Computed values

crystal & space group & theory & remark & formation energy [eV atom⁻¹] & experimental value \\
\hline
zircon-type dysprosium vanadate & - & vdW-DF2 & - & -3.39 & - \\
K$_{4}$Nb$_{6}$O$_{17}$ (tetrapotassium hexaniobate) & Pna2$_{1}$ & optB88-vdW & - & -2.83 & - \\
Tl2TeI6 & P21/c & B3LYP & it relaxed far from the starting structure & -0.44 & - \\
antifluorite Mg2Sn & Fm-3m & r2SCAN+rVV10 & - & -0.26 & formation enthalpy -76.57 kJ/mol (antifluorite, 300 K) \\
Au$_{3}$Y & Pmmn & r2SCAN & - & -0.76 & - \\
Nb5Ge3 & I4/mcm & PBEsol & - & -0.55 & - \\
zinc-blende mercury selenide & F$\bar{4}$3m & LDA & - & -0.18 & formation enthalpy -58 kJ/mol, or -0.301 eV/atom (α, 298 K, average of high-temperature measurements, third law vapour pressure) \\
eulytine (bismuth orthosilicate) & - & HSEsol & - & -2.11 & - \\
C15 Mo$_{2}$Zr & Fd$\bar{3}$m & revPBE & - & -0.14 & formation enthalpy -17.4 kJ/mol, or -0.06011 eV/atom (powder, high-temperature direct synthesis calorimetry) \\
Er3Al5O12 & Ia-3d & B3LYP & - & -3.66 & - \\
B3KO9Zn4 & P2/c & r2SCAN & - & -2.13 & - \\
SnZrS$_{3}$ & Pnma & vdW-DF2 & - & -1.28 & - \\